According to HSE06, SrMg₂PtZn (space group I4mm) has an average DOS within approximately ±0.2 eV of the Fermi level of 0.401 states/eV per atom.
According to PBEsol, ScZrBi (space group I4/mmm) has a lowest optical phonon frequency at Γ (imaginary shown as negative) of 61.79 cm^-1.
According to PBEsol, Cu₂InBTe₃Se (space group P1) has an isotropic aggregate VP of 4.056 km/s, a transverse wave speed cT in a polycrystalline solid of 2.124 km/s and a Debye temperature ΘD from the average sound velocity of 245.7 K.
According to PBEsol, Cd₄HgS₃Te₂ (space group R3m) (+2.25% [112̄0]/[11̄00] shear strain) has an energy difference ΔE with respect to the unstrained lattice of 0.634 meV per atom and a shear stress of 0.358 GPa.
At the r2SCAN+D3(BJ)-ATM level, spinel ZnGa2O4 (space group Fd-3m) shows a lowest optical phonon frequency at Γ (imaginary shown as negative) of 133.9 cm^-1, an average high-frequency dielectric constant of 3.835, an orientationally averaged refractive index in the long-wavelength limit of 1.958 and a refractive index difference ne − no of 0.000. Experiment gives it an electronic permittivity of 3.78 (single crystal, infrared ellipsometry) and a refractive index of 1.948 (spinel, single crystal, at 600 nm, ellipsometry).
At the BLYP level, BaMgAu (space group P6̄m2) shows a heat of formation of -0.71 eV/atom.
According to PBEsol, MgScZr (space group I4mm) has a direction-averaged ρλ of 17.94 10⁻¹⁶ Ω m², a resistivity–mean free path product in the basal plane of 18.34 10⁻¹⁶ Ω m², a ρλ product along [001] of 17.20 10⁻¹⁶ Ω m², a Poisson's ratio (Hill) of 0.267, an isotropic aggregate VP of 5.179 km/s and a transverse wave speed cT in a polycrystalline solid of 2.918 km/s.
At the HSE06 level, Zr₄TiNbN₆ (space group P3m1) shows a theoretical Eg of 0.00 eV.
At the r²SCAN level, α-Cs₃Sb₂Cl₉ (space group P3̄m1) shows a theoretical Eg of 2.52 eV. As measured, it has an optical gap of 2.96 eV (powder, absorption edge).
At the PBEsol level, RbKBaSrCl6 (space group R3) shows a theoretical Eg of 5.26 eV.
At the PBEsol level, 1T-PtSe₂ (space group P3̄m1) shows an average DOS within approximately ±0.2 eV of the Fermi level of 0.216 states/eV per atom and an average vF of 3.637 10⁵ m/s.
At the TASK level, BaBeSbH (space group P3m1) shows a reciprocal of the direction-averaged inverse hole effective mass of 0.403 mₑ.
According to HSE06, AgTi₄SnC₂ (space group P6̄m2) has a theoretical Eg of 0.00 eV.
At the DD-RSH-CAM level, CuScGeS₄ (space group I4̄) shows a theoretical lowest direct band-gap energy E_dir of 3.563 eV.
According to r²SCAN, Cu₂CdSiTe₂S₂ (space group Fmm2) has a heat of formation of -0.39 eV/atom.
According to vdW-DF-cx, YCuBC (space group P4/nmm) (remark: doubtful: it includes the strain energy of another functional's geometry) has a heat of formation of -0.43 eV/atom.
At the PBEsol level, Ti3CoIr2Al6 (space group Cmmm) (at 10 GPa) shows a volume per atom of 13.5 Å3/atom.
At the r²SCAN level, VGa (space group Cmcm) shows a heat of formation of -0.18 eV/atom.
According to PET-MAD-S 1.6+D3(BJ) (machine-learned potential), wurtzite InAs (uniaxial strain ε = -0.8% along [0001]) has a volume per atom of 27.9 Å3/atom. As measured, unstrained InAs (F-43m) has a volume of 27.79 Å³/atom (diffraction).
According to PET-MAD-S 1.6 (machine-learned potential), Ti₃TaSn₂ (space group P3̄m1) has a volume per atom of 18.1 Å3/atom.
According to r²SCAN, TiMo2TaSi4 (space group Pmm2) (+3% uniaxial strain along [010]) has a volume per atom of 15.0 Å3/atom.
According to SCAN+rVV10, 4H-SnS2 (space group P63mc) (+1.12% shear strain between [1-100] and [0001]) has an energy difference ΔE with respect to the unstrained lattice of 0.037 meV per atom and a shear stress of 0.062 GPa.
According to DD-r2SCANH, FrLuS₂ (space group P6₃/mmc) (at the lattice parameters of FrLuSe₂) has a theoretical Eg of 3.68 eV.
At the PBEsol+D3 level, CsK₄CuO₂Se (space group P4/mmm) (uniaxial strain ε = -1.5% along [001]) shows a theoretical Eg of 1.22 eV.